Relaxed structures from a DFT study of Ba on Ge's site in GeO2 (P3121)

They can include metastable forms and reference structures, such as a clean host or a free molecule. Learned potentials proposed many of the starting structures, and made any amorphous part.

A periodic cell (BaGe23O48, charge -2), relaxed in r2SCAN with forces of up to 0.21 eV/Å left:
72
Lattice="-4.9875 -8.6387 0 -9.9751 0 0 0 0 -11.3487" pbc="T T T"
Ge -3.931 -5.801 -11.22
O -4.485 -4.126 -11.045
Ge -10.809 -2.337 -10.91
O -9.396 -4.925 -10.721
O -1.412 -0.667 -10.721
O -6.309 -2.293 -10.166
O -8.495 -7.408 -10.066
O -11.563 -3.607 -9.874
O -4.564 -6.608 -9.8
Ge -5.479 -3.755 -9.609
Ba -8.098 -0.009 -9.46
Ge -2.428 -0.002 -9.46
Ge -10.467 -4.886 -9.308
O -9.567 -2.037 -9.112
O -6.571 -5.038 -9.045
O -3.501 -1.24 -8.854
O -11.306 -6.342 -8.755
O -6.401 -7.973 -8.199
O -4.414 -3.716 -8.191
Ge -5.82 -6.305 -8.004
O -9.473 -4.518 -7.868
Ge -8.927 -2.842 -7.693
Ge -3.6 -2.326 -7.48
O -6.414 -0.178 -7.504
O -7.171 -2.653 -7.397
Ge -10.944 -7.159 -7.173
O -4.235 -6.648 -7.231
O -9.207 -7.147 -6.922
O -2.037 -2.838 -6.871
O -6.714 -5.865 -6.423
O -9.435 -2.11 -6.156
O -4.552 -1.643 -6.183
Ge -6.349 -1.647 -6.127
O -11.807 -6.21 -5.931
Ge -8.282 -6.228 -5.727
Ge -3.589 -6.179 -5.653
Ge -11.055 -2.243 -5.499
O -4.071 -4.542 -5.233
O -1.468 -0.556 -5.166
O -7.052 -0.339 -5.153
O -9.225 -4.887 -5.05
O -6.361 -2.846 -4.681
O -14.053 -7.277 -4.335
O -8.357 -7.274 -4.292
O -11.238 -3.288 -4.1
Ge -5.224 -3.981 -3.992
Ge -13.048 -8.636 -3.781
Ge -7.397 -8.636 -3.786
Ge -10.207 -4.654 -3.576
O -6.245 -5.352 -3.467
O -3.352 -1.376 -3.288
O -9.066 -1.354 -3.223
O -11.34 -5.792 -2.889
O -4.242 -3.75 -2.517
O -12.036 -8.298 -2.412
O -6.465 -8.076 -2.402
O -9.053 -4.091 -2.338
Ge -6.061 -6.394 -2.065
Ge -8.573 -2.455 -1.911
Ge -3.287 -2.413 -1.848
O -6.815 -2.425 -1.635
Ge -11.33 -6.989 -1.444
O -9.532 -6.996 -1.389
O -4.443 -6.536 -1.406
O -1.723 -2.78 -1.145
O -7.02 -5.799 -0.693
O -4.211 -1.487 -0.657
Ge -5.946 -1.475 -0.398
O -9.22 -1.999 -0.329
O -12.152 -5.982 -0.177
O -11.394 -8.458 -0.061
Ge -8.584 -6.315 -0.087

A periodic cell (BaGe23O48), relaxed in r2SCAN with forces of up to 0.32 eV/Å left:
72
Lattice="-4.9875 -8.6387 0 -9.9751 0 0 0 0 -11.3487" pbc="T T T"
Ge -8.572 -6.148 -11.292
O -4.37 -4.055 -11.269
Ge -1.25 -2.097 -11.338
Ge -5.897 -1.754 -10.926
O -8.999 -4.55 -10.746
O -1.652 -0.467 -10.733
O -6.426 -0.081 -10.199
O -11.445 -3.279 -10.068
O -4.186 -6.156 -10.001
O -8.778 -7.295 -9.942
O -6.06 -2.93 -9.668
Ge -5.059 -4.478 -9.586
Ge -2.792 -0.007 -9.459
Ba -9.07 -0.02 -9.448
O -11.046 -5.725 -9.259
Ge -10.045 -4.182 -9.332
O -3.796 -1.351 -8.968
O -6.46 -5.377 -8.858
O -9.192 -2.518 -8.895
O -11.442 -8.562 -8.72
O -6.635 -8.187 -8.187
O -4.017 -4.103 -8.169
Ge -10.9 -6.895 -7.992
Ge -6.247 -6.553 -7.581
O -9.36 -4.622 -7.638
Ge -3.597 -2.504 -7.623
O -4.567 -6.983 -7.166
Ge -8.703 -3.008 -7.25
O -9.429 -7.274 -7.064
O -1.917 -2.596 -7.079
O -6.983 -2.87 -6.939
O -11.903 -6.42 -6.575
O -4.457 -1.839 -6.231
O -7.05 -6.061 -6.113
O -9.427 -1.806 -6.135
Ge -13.51 -6.358 -5.873
Ge -8.765 -6.271 -5.736
Ge -6.096 -2.067 -5.648
Ge -1.152 -1.9 -5.646
O -4.135 -4.789 -5.293
O -6.705 -0.481 -5.198
O -1.822 -0.34 -5.197
O -9.144 -4.635 -5.12
O -13.667 -7.341 -4.407
O -8.882 -7.28 -4.271
O -6.191 -3.073 -4.207
O -11.236 -2.918 -4.209
Ge -5.13 -4.434 -3.862
Ge -12.639 -8.631 -3.789
Ge -7.838 -8.615 -3.792
Ge -10.116 -4.178 -3.705
O -11.16 -5.551 -3.362
O -6.237 -5.7 -3.348
O -3.885 -1.316 -3.308
O -8.675 -1.28 -3.158
O -4.153 -3.964 -2.461
O -6.799 -8.276 -2.39
O -11.672 -8.15 -2.393
O -9.118 -3.831 -2.277
Ge -6.119 -6.728 -1.919
Ge -11.061 -6.569 -1.93
Ge -3.752 -2.335 -1.857
Ge -8.511 -2.265 -1.695
O -2.044 -2.577 -1.465
O -4.419 -6.835 -1.434
O -9.424 -6.808 -1.342
O -6.901 -2.209 -1
O -11.95 -5.781 -0.629
O -6.888 -6.059 -0.474
O -4.42 -1.378 -0.498
O -9.542 -1.66 -0.39
Ge -3.691 -5.662 -0.292

A periodic cell (BaGe23O48, charge +2), relaxed in r2SCAN with forces of up to 0.49 eV/Å left:
72
Lattice="-4.9875 -8.6387 0 -9.9751 0 0 0 0 -11.3487" pbc="T T T"
Ge -8.597 -6.225 -11.291
O -4.138 -3.63 -11.254
O -9.101 -4.618 -10.771
O -1.929 -0.476 -10.824
O -4.076 -5.704 -10.375
Ge -6.988 -1.92 -10.226
O -6.543 -0.13 -9.953
O -8.869 -7.309 -9.909
O -11.305 -3.061 -9.933
Ba -14.315 -8.147 -9.822
Ge -4.997 -4.485 -9.446
Ge -10.242 -4.38 -9.429
O -5.997 -3.043 -9.412
Ge -2.926 -0.051 -9.404
O -11.228 -5.816 -9.165
O -8.453 -1.948 -9.172
O -6.281 -5.655 -8.937
O -3.887 -1.384 -8.851
O -11.758 -8.505 -8.501
O -6.684 -8.283 -8.189
O -3.92 -4.157 -8.083
O -9.368 -4.171 -7.902
Ge -10.999 -6.947 -7.845
Ge -6.258 -6.685 -7.519
Ge -8.506 -2.677 -7.519
Ge -3.556 -2.53 -7.533
O -4.542 -7.053 -7.199
O -9.384 -7.084 -7.129
O -1.861 -2.638 -7.084
O -6.944 -2.96 -6.785
O -11.9 -6.431 -6.415
O -9.376 -1.574 -6.435
O -7.013 -6.087 -6.078
O -4.389 -1.903 -6.116
Ge -13.55 -6.47 -5.839
Ge -10.989 -1.857 -5.76
Ge -8.726 -6.29 -5.667
Ge -6.032 -2.102 -5.541
O -4.184 -4.893 -5.289
O -1.752 -0.325 -5.272
O -9.124 -4.641 -5.179
O -6.621 -0.497 -5.144
O -13.727 -7.446 -4.378
O -8.864 -7.367 -4.267
O -11.04 -2.792 -4.257
O -6.026 -3.071 -4.053
Ge -5.17 -4.588 -3.873
Ge -2.761 -0.027 -3.858
Ge -7.607 -0.012 -3.763
Ge -10.045 -4.152 -3.747
O -11.1 -5.535 -3.45
O -6.362 -5.73 -3.307
O -3.828 -1.367 -3.344
O -8.518 -1.394 -3.17
O -4.014 -4.23 -2.465
O -6.766 -8.37 -2.404
O -11.704 -8.103 -2.35
O -9.118 -3.852 -2.249
Ge -3.544 -2.505 -2.071
Ge -11.034 -6.52 -1.993
Ge -6.174 -6.795 -1.911
Ge -8.578 -2.271 -1.651
O -4.458 -6.769 -1.457
O -1.89 -2.726 -1.519
O -9.434 -6.858 -1.353
O -11.942 -5.614 -0.769
Ge -3.693 -5.302 -0.748
O -7.143 -2.263 -0.607
O -4.462 -2.304 -0.534
O -9.657 -1.475 -0.478
O -6.903 -6.142 -0.437
Ge -1.293 -2.039 -0.015

A periodic cell (BaGe23O48, charge +4), relaxed in r2SCAN with forces of up to 0.42 eV/Å left:
72
Lattice="-4.9875 -8.6387 0 -9.9751 0 0 0 0 -11.3487" pbc="T T T"
O -9.263 -4.622 -10.9
O -4.614 -4.445 -10.931
O -1.612 -0.214 -10.923
O -11.25 -2.731 -10.096
O -12.052 -7.458 -9.993
O -13.368 -6.733 -9.977
O -8.843 -7.279 -9.937
O -6.241 -2.821 -9.897
Ge -7.775 -8.626 -9.593
Ge -10.157 -4.004 -9.538
Ge -5.384 -4.215 -9.199
O -3.748 -1.364 -9.097
Ba -9.092 -0.535 -9.011
O -6.305 -5.655 -8.909
O -11.398 -5.028 -8.818
O -11.782 -7.79 -8.648
O -9.01 -3.037 -8.583
O -6.699 -8.278 -8.183
O -4.155 -3.957 -8.007
O -8.933 -5.111 -7.752
Ge -11.241 -6.323 -7.698
Ge -3.561 -2.326 -7.627
Ge -6.169 -6.731 -7.514
O -4.481 -7.045 -7.087
O -9.434 -6.406 -7.099
O -1.887 -2.531 -7.136
Ge -8.624 -3.402 -6.847
O -6.899 -3.04 -6.847
O -4.486 -1.59 -6.321
O -9.384 -1.928 -6.166
O -11.956 -6.2 -6.136
O -6.887 -6.065 -6.055
Ge -1.115 -1.887 -5.689
Ge -3.676 -6.369 -5.637
Ge -6.044 -2.025 -5.628
Ge -8.516 -6.179 -5.463
O -6.801 -0.472 -5.266
O -4.25 -4.778 -5.172
O -9.055 -4.488 -5.171
O -1.651 -0.27 -5.248
O -13.828 -7.438 -4.265
O -8.876 -7.385 -4.296
O -11.352 -2.971 -4.32
O -6.123 -2.95 -4.137
Ge -7.71 -0.074 -3.795
Ge -2.696 0 -3.841
Ge -5.215 -4.396 -3.745
Ge -10.22 -4.146 -3.712
O -11.061 -5.667 -3.526
O -3.717 -1.393 -3.518
O -6.34 -5.668 -3.279
O -8.65 -1.457 -3.244
O -6.792 -8.283 -2.368
O -11.772 -8.191 -2.384
O -9.21 -3.955 -2.305
O -4.169 -4.009 -2.335
Ge -3.44 -2.396 -2.114
Ge -11.097 -6.611 -2.024
Ge -6.198 -6.707 -1.848
Ge -8.448 -2.437 -1.798
O -1.743 -2.526 -1.657
O -9.505 -6.943 -1.373
O -6.797 -2.911 -1.412
O -4.523 -6.888 -1.31
O -11.978 -5.609 -0.823
O -4.269 -1.791 -0.649
O -7.006 -5.979 -0.469
O -9.279 -1.644 -0.431
Ge -3.622 -5.852 -0.236
Ge -5.574 -2.858 -0.193
Ge -1.075 -1.789 -0.216
Ge -8.687 -6.214 -0.002

A periodic cell (BaGe23O48, charge -1, atomic moments summing to 0.9 μB), relaxed in r2SCAN with forces of up to 0.25 eV/Å left:
72
Lattice="-4.9875 -8.6387 0 -9.9751 0 0 0 0 -11.3487" pbc="T T T"
Ge -8.562 -6.171 -11.288
O -4.255 -4.055 -11.299
Ge -11.176 -2.127 -11.326
Ge -6.005 -1.801 -11.15
O -9.031 -4.597 -10.716
O -1.63 -0.499 -10.734
O -6.703 -0.261 -10.651
O -11.428 -3.326 -10.082
O -8.767 -7.328 -9.965
O -4.228 -6.152 -10.005
O -6.077 -2.953 -9.835
Ge -5.059 -4.443 -9.64
Ge -2.758 -0.009 -9.459
Ba -8.984 -0.024 -9.443
Ge -10.047 -4.226 -9.276
O -11.072 -5.703 -9.075
O -3.781 -1.329 -8.96
O -6.443 -5.345 -8.855
O -9.25 -2.532 -8.879
O -11.696 -8.407 -8.261
O -6.622 -8.157 -8.18
O -4.053 -4.062 -8.193
Ge -11.013 -6.866 -7.766
Ge -6.193 -6.527 -7.593
O -9.219 -4.637 -7.605
Ge -3.593 -2.483 -7.632
Ge -8.653 -2.989 -7.266
O -4.516 -6.946 -7.145
O -1.907 -2.594 -7.102
O -9.455 -7.239 -6.973
O -6.934 -2.783 -6.991
O -11.887 -6.144 -6.351
O -4.42 -1.811 -6.216
O -6.989 -6.044 -6.111
O -9.4 -1.851 -6.103
Ge -13.536 -6.301 -5.799
Ge -8.704 -6.238 -5.729
Ge -6.082 -1.976 -5.68
Ge -1.135 -1.939 -5.654
O -4.247 -4.751 -5.29
O -6.721 -0.409 -5.197
O -1.74 -0.357 -5.194
O -9.123 -4.639 -5.065
O -13.725 -7.329 -4.362
O -8.786 -7.256 -4.256
O -11.306 -3.002 -4.258
O -6.231 -2.982 -4.235
Ge -5.201 -4.354 -3.856
Ge -12.686 -8.63 -3.782
Ge -7.761 -8.602 -3.801
Ge -10.194 -4.253 -3.714
O -11.211 -5.633 -3.334
O -6.296 -5.61 -3.298
O -3.798 -1.312 -3.338
O -8.732 -1.292 -3.192
O -4.124 -3.945 -2.521
O -11.688 -8.215 -2.383
O -6.719 -8.25 -2.403
O -9.23 -3.873 -2.283
Ge -6.096 -6.684 -1.913
Ge -11.048 -6.649 -1.898
Ge -3.692 -2.344 -1.889
Ge -8.538 -2.33 -1.763
O -4.389 -6.793 -1.46
O -1.988 -2.577 -1.474
O -9.385 -6.825 -1.366
O -6.887 -2.5 -1.221
O -11.895 -5.863 -0.57
O -4.448 -1.416 -0.594
O -6.873 -6.054 -0.456
O -9.492 -1.706 -0.406
Ge -3.638 -5.687 -0.266

A periodic cell (BaGe23O48, charge +1, atomic moments summing to 2.6 μB), relaxed in r2SCAN with forces of up to 0.13 eV/Å left:
72
Lattice="-4.9875 -8.6387 0 -9.9751 0 0 0 0 -11.3487" pbc="T T T"
Ge -6.035 -1.694 -11.251
O -4.352 -4.367 -11.107
O -9.107 -4.659 -10.813
O -1.526 -0.505 -10.664
O -6.734 -0.156 -10.727
O -11.504 -3.356 -10.183
O -8.711 -7.33 -10.002
O -6.276 -2.82 -9.897
O -13.367 -6.519 -9.793
Ge -5.24 -4.206 -9.574
Ge -2.726 -0.011 -9.454
Ge -10.189 -4.351 -9.443
Ba -8.864 -0.391 -9.165
O -11.222 -5.772 -9.085
O -6.167 -5.647 -9.106
O -3.782 -1.318 -8.979
O -9.47 -2.861 -8.604
O -11.584 -8.512 -8.241
O -6.625 -8.201 -8.115
O -4.248 -3.96 -8.128
O -9.034 -4.863 -7.904
Ge -11.075 -6.927 -7.739
Ge -6.097 -6.582 -7.612
Ge -3.692 -2.39 -7.581
O -9.407 -7.098 -7.064
O -4.463 -6.989 -7.067
O -2.028 -2.566 -7.034
Ge -8.806 -3.313 -6.934
O -7.1 -2.882 -6.938
O -11.866 -6.138 -6.339
O -6.945 -5.916 -6.222
O -4.582 -1.704 -6.23
O -9.503 -1.904 -6.074
Ge -13.511 -6.25 -5.738
Ge -8.605 -6.261 -5.743
Ge -6.216 -2.003 -5.675
Ge -1.239 -1.873 -5.621
O -4.186 -4.671 -5.279
O -9.176 -4.55 -5.344
O -6.869 -0.434 -5.217
O -1.763 -0.267 -5.159
O -13.685 -7.209 -4.26
O -11.367 -2.986 -4.255
O -8.7 -7.122 -4.223
O -6.279 -3.017 -4.228
Ge -5.157 -4.317 -3.836
Ge -10.168 -4.18 -3.812
Ge -12.715 -8.588 -3.75
Ge -7.706 -8.497 -3.714
O -11.039 -5.66 -3.494
O -6.111 -5.689 -3.298
O -3.824 -1.167 -3.317
O -8.821 -1.19 -3.142
O -9.103 -3.86 -2.454
O -4.152 -3.866 -2.461
O -11.646 -8.18 -2.402
O -6.666 -8.21 -2.32
Ge -10.968 -6.609 -1.999
Ge -3.655 -2.261 -1.938
Ge -5.967 -6.663 -1.835
Ge -8.539 -2.307 -1.799
O -1.943 -2.469 -1.556
O -9.336 -6.893 -1.423
O -6.857 -2.401 -1.325
O -4.335 -6.928 -1.195
O -11.804 -5.656 -0.763
O -6.849 -5.955 -0.486
O -4.367 -1.543 -0.488
O -9.438 -1.845 -0.339
Ge -3.437 -5.838 -0.109
Ge -8.521 -6.214 -0.009
Ge -11.175 -2.107 -0.021

A periodic cell (BaGe23O48, charge +3, atomic moments summing to 0.9 μB), relaxed in r2SCAN with forces of up to 0.45 eV/Å left:
72
Lattice="-4.9875 -8.6387 0 -9.9751 0 0 0 0 -11.3487" pbc="T T T"
O -4.591 -4.443 -10.941
O -1.605 -0.309 -10.866
O -9.125 -4.596 -10.844
O -11.227 -2.877 -10.056
O -12.149 -7.564 -9.977
O -8.859 -7.312 -9.982
O -13.416 -6.733 -9.965
O -6.221 -2.809 -9.913
Ge -2.808 0 -9.577
Ge -10.057 -4.096 -9.438
Ge -5.374 -4.21 -9.217
O -3.753 -1.387 -9.078
Ba -9.219 -0.447 -9.001
O -6.312 -5.636 -8.917
O -11.316 -5.225 -8.938
O -11.865 -7.862 -8.641
O -8.978 -2.886 -8.609
O -6.728 -8.25 -8.181
O -4.147 -3.964 -8.016
O -8.98 -4.854 -7.79
Ge -11.115 -6.447 -7.717
Ge -3.54 -2.345 -7.609
Ge -6.232 -6.696 -7.496
O -4.547 -7.017 -7.059
O -1.861 -2.525 -7.127
O -9.586 -7.069 -7.039
Ge -8.605 -3.331 -6.836
O -6.878 -2.972 -6.826
O -4.432 -1.625 -6.275
O -11.981 -6.063 -6.246
O -7.039 -6.056 -6.091
O -9.387 -1.88 -6.13
Ge -8.741 -6.281 -5.689
Ge -3.647 -6.311 -5.68
Ge -1.124 -1.861 -5.663
Ge -6.014 -1.991 -5.603
O -9.163 -4.544 -5.263
O -1.675 -0.242 -5.254
O -4.27 -4.741 -5.189
O -6.75 -0.431 -5.236
O -13.766 -7.375 -4.288
O -11.348 -2.952 -4.298
O -8.842 -7.253 -4.24
O -6.121 -2.926 -4.118
Ge -7.707 -8.545 -3.855
Ge -10.215 -4.18 -3.769
Ge -7.685 -0.028 -3.785
Ge -5.204 -4.372 -3.741
O -11.138 -5.643 -3.51
O -3.712 -1.326 -3.503
O -6.291 -5.654 -3.255
O -8.634 -1.406 -3.229
O -6.768 -8.277 -2.383
O -11.749 -8.17 -2.359
O -9.215 -3.938 -2.355
O -4.157 -3.961 -2.335
Ge -3.423 -2.347 -2.121
Ge -11.076 -6.585 -2.014
Ge -6.152 -6.718 -1.855
Ge -8.455 -2.433 -1.811
O -1.747 -2.54 -1.623
O -9.465 -6.879 -1.393
O -6.808 -2.928 -1.417
O -4.468 -6.88 -1.328
O -11.937 -5.611 -0.776
O -4.283 -1.764 -0.658
O -6.944 -6.031 -0.445
O -9.285 -1.678 -0.426
Ge -3.59 -5.854 -0.218
Ge -5.569 -2.858 -0.211
Ge -11.039 -1.896 -0.142
Ge -8.639 -6.198 0

A periodic cell (BaGe23O48, charge +3, atomic moments summing to 0.8 μB), relaxed in r2SCAN with forces of up to 0.18 eV/Å left:
72
Lattice="-4.9875 -8.6387 0 -9.9751 0 0 0 0 -11.3487" pbc="T T T"
Ge -11.13 -2.08 -11.313
Ge -8.595 -6.298 -11.245
O -1.856 -0.526 -10.857
O -9.094 -4.691 -10.711
O -4.274 -5.378 -10.497
Ge -7.091 -1.936 -10.166
Ba -14.242 -7.932 -9.929
O -8.859 -7.418 -9.895
O -11.334 -3.152 -9.94
O -6.601 -0.162 -9.885
Ge -10.276 -4.469 -9.408
O -5.983 -3.023 -9.449
Ge -2.883 -0.151 -9.439
O -11.279 -5.899 -9.158
Ge -5.187 -4.541 -9.247
O -8.555 -1.942 -9.113
O -3.793 -1.545 -8.958
O -6.371 -5.789 -8.85
O -11.817 -8.552 -8.424
O -6.678 -8.417 -8.174
O -4.031 -4.222 -7.964
O -9.429 -4.218 -7.87
Ge -11.057 -6.987 -7.796
Ge -8.6 -2.711 -7.468
Ge -3.617 -2.569 -7.523
Ge -6.314 -6.849 -7.432
O -4.576 -7.123 -7.165
O -9.432 -7.081 -7.106
O -1.96 -2.751 -6.947
O -7.001 -2.958 -6.793
O -11.943 -6.405 -6.387
O -4.49 -1.775 -6.225
O -9.437 -1.736 -6.242
O -7.07 -6.122 -6.043
Ge -13.597 -6.465 -5.826
Ge -8.802 -6.227 -5.677
Ge -1.12 -1.89 -5.685
Ge -6.096 -2.046 -5.574
O -4.266 -4.876 -5.362
O -1.667 -0.261 -5.302
O -9.238 -4.582 -5.169
O -6.728 -0.461 -5.159
O -13.77 -7.379 -4.324
O -8.9 -7.286 -4.253
O -5.989 -2.974 -4.065
O -11.264 -2.873 -4.1
Ge -7.699 -8.515 -3.921
Ge -5.157 -4.503 -3.905
Ge -12.656 -8.618 -3.743
Ge -10.023 -4.172 -3.641
O -3.585 -1.379 -3.552
O -11.107 -5.511 -3.322
O -6.371 -5.547 -3.213
O -8.601 -1.34 -3.121
O -3.749 -4.257 -2.692
Ge -2.832 -2.674 -2.683
O -6.701 -8.27 -2.475
O -11.738 -8.113 -2.327
O -8.969 -3.845 -2.257
Ge -6.164 -6.703 -1.895
Ge -11.062 -6.555 -1.901
Ge -8.472 -2.255 -1.627
O -4.444 -6.636 -1.463
O -11.532 -2.866 -1.503
O -9.447 -6.885 -1.315
O -4.03 -2.226 -1.084
Ge -3.674 -5.137 -0.83
O -11.979 -5.663 -0.658
O -7.04 -2.27 -0.57
O -6.902 -6.202 -0.376
O -9.507 -1.503 -0.367
O -4.094 -3.268 -0.283

A periodic cell (BaGe23O48, charge +4), relaxed in HSE06 with forces of up to 0.31 eV/Å left:
72
Lattice="-4.9875 -8.6387 0 -9.9751 0 0 0 0 -11.3487" pbc="T T T"
Ge -8.687 -6.234 -11.347
O -4.62 -4.464 -10.963
O -9.269 -4.68 -10.863
O -1.598 -0.259 -10.895
O -11.228 -2.775 -10.14
O -12.054 -7.387 -9.977
O -8.782 -7.306 -9.965
O -13.357 -6.716 -9.994
O -6.205 -2.847 -9.918
Ge -7.731 -8.621 -9.581
Ge -10.141 -4.001 -9.549
Ge -5.341 -4.217 -9.242
O -3.702 -1.317 -9.05
Ba -9.058 -0.545 -9.001
O -6.249 -5.621 -8.888
O -11.346 -4.999 -8.776
O -11.813 -7.719 -8.648
O -9.049 -3.03 -8.572
O -6.645 -8.233 -8.219
O -4.151 -3.908 -8.06
Ge -11.268 -6.288 -7.687
O -8.903 -5.165 -7.714
Ge -3.598 -2.303 -7.618
Ge -6.135 -6.712 -7.537
O -4.483 -7.034 -7.07
O -9.46 -6.331 -7.08
O -1.972 -2.519 -7.068
Ge -8.664 -3.421 -6.864
O -6.972 -3.036 -6.808
O -4.575 -1.616 -6.36
O -11.983 -6.208 -6.15
O -9.454 -2.001 -6.171
O -6.892 -6.122 -6.091
Ge -1.15 -1.932 -5.661
Ge -13.651 -6.388 -5.633
Ge -6.092 -2.042 -5.63
Ge -8.486 -6.19 -5.477
O -4.25 -4.824 -5.171
O -9.039 -4.529 -5.165
O -6.816 -0.509 -5.239
O -1.64 -0.337 -5.19
O -13.792 -7.456 -4.288
O -8.811 -7.382 -4.324
O -11.32 -3.027 -4.318
O -6.076 -2.966 -4.165
Ge -7.665 -8.633 -3.827
Ge -5.172 -4.381 -3.761
Ge -7.694 -0.068 -3.789
Ge -10.197 -4.185 -3.726
O -11.017 -5.681 -3.499
O -3.695 -1.349 -3.47
O -6.273 -5.625 -3.255
O -8.603 -1.435 -3.221
O -11.77 -8.158 -2.409
O -6.789 -8.217 -2.393
O -4.133 -3.97 -2.389
O -9.226 -3.914 -2.335
Ge -3.454 -2.375 -2.106
Ge -11.103 -6.609 -2.017
Ge -6.201 -6.674 -1.861
Ge -8.464 -2.43 -1.813
O -1.789 -2.469 -1.626
O -6.85 -2.915 -1.376
O -9.554 -6.93 -1.327
O -4.565 -6.876 -1.276
O -12.026 -5.631 -0.86
O -4.327 -1.818 -0.676
O -7.047 -5.986 -0.513
O -9.302 -1.666 -0.463
Ge -3.634 -5.865 -0.247
Ge -5.61 -2.862 -0.211
Ge -1.07 -1.798 -0.21

A periodic cell (BaGe23O48, charge +3, net moment 1 μB), relaxed in HSE06 with forces of up to 0.14 eV/Å left:
72
Lattice="-4.9875 -8.6387 0 -9.9751 0 0 0 0 -11.3487" pbc="T T T"
Ge -8.638 -6.233 -11.332
O -4.598 -4.422 -10.988
O -9.158 -4.684 -10.77
O -1.553 -0.43 -10.772
O -11.455 -3.138 -10.317
O -11.995 -7.303 -9.987
O -8.731 -7.341 -9.987
O -13.287 -6.607 -9.964
O -6.264 -2.906 -9.942
Ge -10.202 -4.067 -9.543
Ge -2.747 -0.028 -9.53
Ge -5.332 -4.234 -9.26
Ba -9.039 -0.447 -9.134
O -6.029 -5.773 -9
O -3.75 -1.333 -9.015
O -11.797 -7.773 -8.694
O -11.113 -5.126 -8.561
O -9.322 -2.903 -8.564
O -6.634 -8.275 -8.198
O -4.214 -3.877 -8.024
O -8.308 -4.831 -7.697
Ge -11.07 -6.518 -7.582
Ge -3.611 -2.295 -7.564
Ge -6.128 -6.739 -7.544
O -1.961 -2.476 -7.088
O -9.575 -7.137 -6.961
O -4.514 -7.113 -7.002
O -6.978 -2.545 -6.951
Ge -8.579 -3.242 -6.938
O -12.007 -6.205 -6.179
O -6.994 -6.054 -6.214
O -4.474 -1.606 -6.231
O -9.431 -1.959 -6.08
Ge -8.667 -6.284 -5.738
Ge -13.631 -6.397 -5.632
Ge -6.066 -1.887 -5.603
Ge -1.15 -1.932 -5.65
O -9.202 -4.617 -5.312
O -4.272 -4.827 -5.218
O -1.635 -0.335 -5.166
O -6.707 -0.375 -5.053
O -8.666 -7.188 -4.269
O -11.363 -3.062 -4.343
O -6.191 -3.012 -4.282
O -13.785 -7.397 -4.224
Ge -10.222 -4.265 -3.85
Ge -7.664 -8.535 -3.833
Ge -5.203 -4.358 -3.829
Ge -7.71 -0.004 -3.674
O -11.083 -5.721 -3.501
O -3.767 -1.209 -3.458
O -6.226 -5.626 -3.257
O -8.643 -1.371 -3.145
O -4.194 -3.883 -2.454
O -6.761 -8.207 -2.377
O -9.266 -3.944 -2.438
O -11.828 -8.116 -2.256
Ge -3.526 -2.292 -2.147
Ge -11.096 -6.569 -1.984
Ge -6.156 -6.666 -1.871
Ge -8.532 -2.488 -1.831
O -1.858 -2.392 -1.694
O -6.898 -2.936 -1.402
O -9.549 -6.895 -1.296
O -4.535 -6.867 -1.226
O -12.007 -5.545 -0.861
O -4.405 -1.799 -0.689
O -7.011 -5.977 -0.525
O -9.377 -1.834 -0.419
Ge -3.601 -5.819 -0.234
Ge -5.657 -2.888 -0.234
Ge -1.151 -1.958 -0.192

A periodic cell (BaGe23O48, charge +2), relaxed in HSE06 with forces of up to 0.13 eV/Å left:
72
Lattice="-4.9875 -8.6387 0 -9.9751 0 0 0 0 -11.3487" pbc="T T T"
Ge -8.654 -6.275 -11.29
O -1.894 -0.565 -10.829
O -9.125 -4.703 -10.716
O -4.225 -5.599 -10.34
Ge -6.976 -1.901 -10.212
O -11.295 -3.138 -9.97
Ba -14.263 -8.096 -9.916
O -8.824 -7.388 -9.948
O -6.537 -0.135 -9.891
O -5.937 -3.022 -9.506
Ge -2.879 -0.096 -9.451
Ge -10.252 -4.422 -9.411
Ge -5.087 -4.499 -9.282
O -8.423 -1.926 -9.179
O -11.211 -5.838 -9.1
O -6.367 -5.577 -8.754
O -3.809 -1.388 -8.83
O -11.731 -8.512 -8.472
O -6.64 -8.276 -8.279
O -3.953 -4.111 -8.026
O -9.394 -4.111 -7.92
Ge -11.022 -6.961 -7.797
Ge -8.524 -2.649 -7.55
Ge -6.271 -6.755 -7.486
Ge -3.557 -2.504 -7.506
O -4.563 -7.065 -7.207
O -9.429 -7.044 -7.088
O -1.907 -2.648 -6.998
O -6.975 -2.896 -6.825
O -9.403 -1.591 -6.478
O -11.96 -6.475 -6.413
O -4.452 -1.864 -6.167
O -7.031 -6.22 -6.054
Ge -13.589 -6.514 -5.843
Ge -10.962 -1.882 -5.748
Ge -8.727 -6.329 -5.64
Ge -6.06 -2.091 -5.573
O -4.234 -4.967 -5.307
O -1.675 -0.35 -5.268
O -9.103 -4.715 -5.119
O -6.65 -0.531 -5.107
O -13.745 -7.5 -4.418
O -8.834 -7.428 -4.288
O -10.922 -2.802 -4.266
O -6.008 -3.087 -4.137
Ge -5.148 -4.564 -3.897
Ge -2.687 -0.017 -3.891
Ge -7.622 -0.007 -3.759
Ge -9.978 -4.156 -3.709
O -3.653 -1.415 -3.437
O -6.336 -5.65 -3.277
O -11.08 -5.449 -3.344
O -8.503 -1.349 -3.105
O -3.934 -4.228 -2.579
O -6.744 -8.286 -2.451
O -11.762 -8.015 -2.389
O -9.026 -3.814 -2.261
Ge -3.406 -2.548 -2.193
Ge -6.206 -6.727 -1.917
Ge -11.125 -6.47 -1.942
Ge -8.545 -2.251 -1.632
O -1.815 -2.753 -1.531
O -4.541 -6.665 -1.387
O -9.565 -6.846 -1.292
O -4.416 -2.328 -0.759
O -12.066 -5.658 -0.713
Ge -3.773 -5.211 -0.696
O -7.138 -2.164 -0.576
O -7.004 -6.161 -0.476
O -9.642 -1.544 -0.45
O -4.114 -3.529 -0.042
Ge -1.263 -2.107 -0.015
